We ran GGA-PBE on Mg10RhNi3 [P63/mmc] and found that its mean atomic volume is 18.0 A^3/atom.
When unstrained SiO2 (P3121) is measured, the volume is 12.56 Å³/atom (diffraction). We ran GGA-PBE on α-quartz SiO₂ [P3₂21] ((0001) biaxial strain, ε = +1.2%) and found that its mean atomic volume is 13.7 A^3/atom.